DFT results

| crystal | space group | case | functional | remark | result | experimental value |
|---|---|---|---|---|---|---|
| calcite-type GaBO3 | - | under biaxial strain of +1% in the (10-10) plane | r2SCAN | - | average electron effective mass 0.56 m_0 | - |
| orthorhombic ordered Hf0.5Zr0.5N | Pmmn, orthorhombic | - | PBE | - | atomic volume 12.0 Å³ per atom | - |
| orthorhombic Ag3Zn3Pb2 | Pmm2, orthorhombic | using the Ag3Zn3Sn2 cell parameters | r2SCAN | - | electronic DOS in a window of about ±0.2 eV centered on the Fermi energy 0.281 states/eV per atom | - |
| trigonal Mg3H4Se5 | P-3m1, trigonal | - | LDA | - | atomic volume 17.4 Å³ per atom | - |
| α-LiAlO2 | R-3m | at 12 GPa | LDA (VWN) | - | direction-averaged hole mass mh (harmonic mean) 1.681 m_0 | - |
| Ba3ZrTi2O9 | Pmm2 | -2.4% uniaxial strain along [010] | PBEsol | - | calculated direct band gap 2.590 eV | - |
| Cd2SiO4 | I4/mmm | - | LDA | - | atomic volume 10.2 Å³ per atom | - |
| Ca3SnCl8 | P3m1 | - | rev-vdW-DF2 | - | mass density 2.584 g/cm3; mean NN distance 2.777 Å; unit-cell parameter a 4.115 Å; c 22.90 Å; ⟨dNN⟩ (Cl site, 3-fold coordination) 2.778 Å | - |
| orthorhombic InCl | Cmcm, orthorhombic | - | HSE06@PBE | - | calculated VBM–CBM gap 1.21 eV | - |
| ordered Hf0.5Zr0.5SSe | - | 2D sheet, biaxial strain ε∥ = +1% | PBEsol | - | ionisation energy 5.94 eV | - |
| rhombohedral ordered BaS0.5Te0.5 | R-3m, rhombohedral | under biaxial strain of +0.75% in the (0001) plane | PBEsol | - | minimum optical phonon frequency ω_min at the Γ point (imaginary modes negative) 71.58 cm^-1; mean electronic dielectric constant ε∞ 5.788; directionally averaged long-wavelength refractive index 2.406 | - |
| tetragonal Sr5Ag4Al | P4/mmm, tetragonal | - | SevenNet-l3i5 (machine-learned potential) | - | C44 13.10 GPa | - |
| rhombohedral ordered Hf0.8Zr0.2C | R-3m, rhombohedral | under biaxial strain of -1% in the (0001) plane | PBE | - | atomic volume 12.5 Å³ per atom | - |
| rhombohedral ordered In0.25Al0.75P0.5As0.5 | R3m, rhombohedral | under biaxial strain of -1.5% in the (0001) plane | PBEsol | - | unit-cell parameter a 3.955 Å; c 79.29 Å; mass density 3.780 g/cm3; mean NN distance 2.405 Å; shortest center-to-vertex distance in the As coordination polyhedron 2.435 Å; maximum distance from As to its first-shell neighbors 2.619 Å | - |
| CuPt-ordered In0.5Ga0.5Sb | - | under biaxial strain of +0.75% in the (0001) plane | PBEsol | - | atomic volume 31.9 Å³ per atom | - |
| rhombohedral CaCNSb | R3m, rhombohedral | - | PBEsol | without LO-TO splitting | ω_max(Γ) 1744 cm^-1 | - |
| fluorite-type AuAl2 | - | 6 GPa | EAM (force field) | - | atomic volume 18.4 Å³ per atom | AuAl2 (Fm-3m) at ambient pressure: volume 18.00 Å³/atom (diffraction) |
| W2SeTe3 | P3m1 | +2.4% uniaxial strain along [11-20] | PBE | - | calculated VBM–CBM gap 0.61 eV | - |
| 1T-HfSe2 | - | - | PBE+D3(BJ) | - | bulk modulus 37 GPa | - |
| SnGeSe2 | Pmc21 | -1.5% biaxial strain in the (001) plane | rev-vdW-DF2 | - | average electron effective mass 0.21 m_0 | - |
| rhombohedral FeLa2BiO6 | R-3, rhombohedral | - | rSCAN | - | magnetic moment 0.50 μB/atom | - |
| cubic ordered Ba0.75Sr0.25Te | Pm-3m, cubic | +2% [110] uniaxial strain | PBEsol | - | static relative permittivity 13.4 | - |
| trigonal Ga3P2As | P3m1, trigonal | - | PET-OMat-S (machine-learned potential) | - | minimum optical phonon frequency ω_min at the Γ point (imaginary modes negative) 61.05 cm^-1 | - |
| WTiCN | P-3m1 | +1.5% biaxial strain in the (0001) plane, other dimensions held | r2SCAN | - | density of states at the Fermi level 0.661 states/eV per atom | - |
| RuNi | P3m1 | - | LDA | - | atomic volume 11.8 Å³ per atom | - |
| Sc7V | P-6m2 | - | PET-OMat-S (machine-learned potential) | - | C44 25.98 GPa; Poisson's ratio (Hill) 0.336; vL (polycrystal) 5.022 km/s; transverse elastic wave velocity in the polycrystal 2.497 km/s; ΘD (elastic) 292.6 K | - |
| tetragonal ordered Hg0.75Cd0.25S0.5Te0.5 | P4/mmm, tetragonal | - | rSCAN | - | electronic DOS in a window of about ±0.2 eV centered on the Fermi energy 0.458 states/eV per atom | - |
| rhombohedral ordered In0.8Ga0.2N | R-3m, rhombohedral | - | LDA | doubtful: the gap is so narrow that the bands may be inverted | average electron effective mass 0.21 m_0 | - |
| trigonal Sn3Ge2C | P3m1, trigonal | under biaxial strain of -1.2% in the (0001) plane | optB88-vdW | - | atomic volume 24.1 Å³ per atom | - |
| rhombohedral ordered InP0.5As0.5 | R3m, rhombohedral | - | r2SCAN | doubtful: it includes the strain energy of another functional's geometry | formation energy from the elements -0.37 eV per atom | - |
| 6H-SiC | - | initial symmetry P63mc | GFN1-xTB (tight binding) | - | relative energy E_rel (reference: Pmma structure) -565.4 meV atom⁻¹ | - |
| cubic ordered PbSe0.75S0.25 | Pm-3m, cubic | - | r2SCAN | - | atomic volume 28.6 Å³ per atom | - |